First-principles data

| crystal | space group | system | measured | method | remark | result |
|---|---|---|---|---|---|---|
| NiZrGe₂ (001) surface | P4/nmm | without spin polarization | - | DFT-PBEsol | - | WF 4.38 eV |
| AlTa₂TiC₂ (101̄0) surface | P6₃/mmc | - | - | DFT (r2SCAN) | - | surface formation energy 2.25 J/m^2 |
| Ba3Bi2O8 | R-3m | - | - | DFT (r2SCAN) | - | mean atomic volume 18.6 Å^3/atom |
| ZnCdMg₂O₄ (110) surface | I4̄2m | - | - | band alignment in G0W0 (on r²SCAN's bands) | - | ionization energy (G0W0) 7.36 eV; EA (G0W0, most stable surface) 3.69 eV |
| ZrHfS₆ | Pm | - | - | r²SCAN+rVV10 | - | total magnetic moment per atom 0.00 Bohr magnetons per atom |
| Ru5Ir3 | Pmm2 | neutral Ir vacancy | - | DFT (r2SCAN) | - | change in net magnetic moment per vacancy 0.00 μB |
| AlBa₂Ge₂ | C2/m | - | - | DFT-PBEsol | - | mean atomic volume 29.9 Å^3/atom |
| Ni2SiO4 | Fd-3m | (100) surface | - | r²SCAN+U+rVV10 | - | ionization potential (IP) 6.83 eV |
| MoLuO₄ | P1̄ | - | - | DFT (r2SCAN) | - | mean atomic volume 13.0 Å^3/atom |
| K2Pb3(CO3)3F2 | P63/mmc | - | - | r²SCAN+rVV10 | - | bulk modulus 56 GPa |
| GaCu₃ | P6₃/mmc | - | - | DFT (r2SCAN) | - | density ρ 8.88 g/cm^3; E_compound − E_competing phases -4 meV/atom; D(E_F) 0.30 per eV per atom |
| K2Te2 | P63/mmc | - | - | hybrid DFT (HSE06) | - | theoretical band gap 1.45 eV |
| HgAg₁₇Pt₉ (101̄1) surface | R3m | - | - | DFT (r2SCAN) | - | surface formation energy 1.08 J/m^2 |
| Ba₅Ge₂N₆ | P2₁2₁2₁ | - | - | G0W0 with spin-orbit coupling | - | theoretical band gap 2.67 eV |
| CrNb₄Si₃ | I4/mcm | - | - | DFT (r2SCAN) | - | rigidity modulus 114 GPa; elastic modulus 283 GPa |
| Ta4W2Mo3 | P-3m1 | (01-12) surface | - | DFT (r2SCAN) | - | surface formation energy 3.21 J/m^2 |
| MoTa₄S₁₀ | Cmcm | - | - | r²SCAN+rVV10 | - | theoretical band gap 0.00 eV |
| Na2Au | I4/mcm | - | - | DFT (r2SCAN) | - | total magnetic moment per atom 0.00 Bohr magnetons per atom |
| Sn₆PdSr₂ (100) surface | Cmce | - | - | DFT-PBEsol | - | WF 3.10 eV |
| Al₂CaO₄-II | - | - | - | DFT (r2SCAN) | with most of the surface rearranged | mean surface energy of the equilibrium morphology 1.50 J/m^2; surface area fraction of the dominant form on the equilibrium crystal shape 12 %; degree of flatness of the equilibrium particle shape 1.187; elongation of the Wulff shape 1.01; sphericity of the Wulff shape 0.95; energy of formation for a particle 5 nanometres in size -3.169 eV/atom |
| rhombohedral TiBaO₃ | - | - | TiBaO3 (P4mm): band gap 3.55 eV (polycrystal, optical band gap) | DD-RSH-CAM with spin-orbit coupling | - | theoretical band gap 4.76 eV |
| Hf3Cu4Si2 | P-62m | (10-10) surface | - | DFT (r2SCAN) | - | surface formation energy 2.28 J/m^2 |
| Mg8GaSb7F40 | P1 | (010) surface | - | DFT (r2SCAN) | - | surface formation energy 0.33 J/m^2 |
| HgCu₂GeTeSe₃ (001) surface | Cm | - | - | r²SCAN+rVV10 | - | surface formation energy 0.44 J/m^2 |
| Sc3IrO7 | C2221 | - | - | DFT (r2SCAN) | - | density ρ 5.89 g/cm^3; E_compound − E_competing phases 62 meV/atom; cohesive energy E_c 6.38 eV/atom |
| Cu₇Si₂ | P3̄m1 | - | - | DFT (r2SCAN) | - | mean atomic volume 11.7 Å^3/atom |
| M-TaYO₄ | C2/c | - | band gap 5.0 eV (transmittance) | hybrid DFT (HSE06) | - | theoretical band gap 5.74 eV |
| Th | Fm-3m | (311) surface | - | DFT (r2SCAN) | - | surface formation energy 1.29 J/m^2 |
| Zn₁₅SiO₁₆ | Cm | - | - | B3LYP | - | density ρ 5.29 g/cm^3; E_compound − E_competing phases 79 meV/atom |
| CuHf₂Ge₂ | P4/mbm | - | - | DFT (r2SCAN) | - | density ρ 11.12 g/cm^3; E_compound − E_competing phases 125 meV/atom; cohesive energy E_c 5.39 eV/atom; D(E_F) 0.23 per eV per atom |
| Bi₄SiTe₇ | P3̄m1 | - | - | hybrid DFT (HSE06) | - | theoretical minimum direct energy gap 0.93 eV; theoretical energy gap including spin-orbit interaction 0.00 eV |
| Pd4Al3Si | R3 | (21-31) surface | - | DFT (r2SCAN) | - | surface formation energy 1.45 J/m^2 |